* Cs₂RbHgF₅ (I4/mcm): r²SCAN volume 22.9 Å^3/atom
* Ag3NbS4 (P-43m): r²SCAN+rVV10 volume 26.8 Å^3/atom
* Sr2Ni3Ge2 (R-3m): r²SCAN volume 21.1 Å^3/atom
* ScWO4 (C2/m): r²SCANh volume 11.4 Å^3/atom
* Os₃Al₂Ge₃ (P4̄n2): r²SCAN volume 14.9 Å^3/atom
* LaHSe (P6̄2m): GGA-PBE volume 20.8 Å^3/atom
* Ca2HfO4 (P21/c): r²SCAN+rVV10 volume 13.8 Å^3/atom
* TaReTe4 (Pmma): GGA-PBE volume 28.8 Å^3/atom
* MoCl₂F (C2/m): r²SCAN+rVV10 volume 20.2 Å^3/atom
* Li₂Hf₃O₇ (P1̄): HSE volume 12.8 Å^3/atom
* KYSiS₄ (P2₁): HSEsol volume 24.2 Å^3/atom
* Ac₂CdO₄ (Fd3̄m), spin polarisation off: r²SCAN volume 19.8 Å^3/atom
* PdHg (P2₁3): r²SCAN volume 18.1 Å^3/atom [observed: PdHg (P4/mmm): volume = 16.91 Å³/atom (diffraction)]
* K2CaAs2O7 (C2/c): r²SCAN volume 15.5 Å^3/atom [observed: K2CaAs2O7 (P21/c): volume = 15.85 Å³/atom (diffraction)]
* Li₇Ni₂Rh₅B₄ (Amm2): r²SCAN volume 11.6 Å^3/atom
* SrCeF6 (P21/m), no spin: r²SCAN volume 13.8 Å^3/atom
* TlCuThSe₃ (Cmcm): GGA-PBE volume 28.4 Å^3/atom [observed: volume = 26.79 Å³/atom (100 K, diffraction)]
* LiBa₄N₃ (R3m): rev-vdW-DF2 volume 24.2 Å^3/atom
* MnPtAl (P6₃/mmc): r²SCAN volume 14.9 Å^3/atom
* LiAg₃Mn₂O₆ (C2/m): r²SCAN+U volume 11.4 Å^3/atom
* Fe7TiO12 (R3m): r²SCAN+U volume 10.9 Å^3/atom
* PBr₃ (Pnma): PBE+D3 volume 32.3 Å^3/atom
* chalcopyrite CdSiAs₂ (I4̄2d): r²SCAN+rVV10 volume 23.7 Å^3/atom
* MnTi₂O₄ (P4₁): r²SCAN+U volume 11.6 Å^3/atom
* Pr₃ZnBi₅ (P6₃/mcm): r²SCAN volume 29.8 Å^3/atom
* K2Ag2V2O7 (C2/m): r²SCAN+U volume 16.4 Å^3/atom
* CaUF₆ (Amm2): r²SCAN+U volume 12.5 Å^3/atom
* Rb₂CoPtF₆ (Fm3̄m): r²SCAN+U volume 15.3 Å^3/atom
* Sm4Mg14Ni3Cd3 (Pm): r²SCAN volume 22.2 Å^3/atom
* Ca₂PdPt₂Be (C2/m): r²SCAN volume 17.3 Å^3/atom
* CaFe₂PtO₆ (Pbca): r²SCAN volume 12.2 Å^3/atom
* LiAuI₂ (C2/m): r²SCAN+rVV10 volume 30.6 Å^3/atom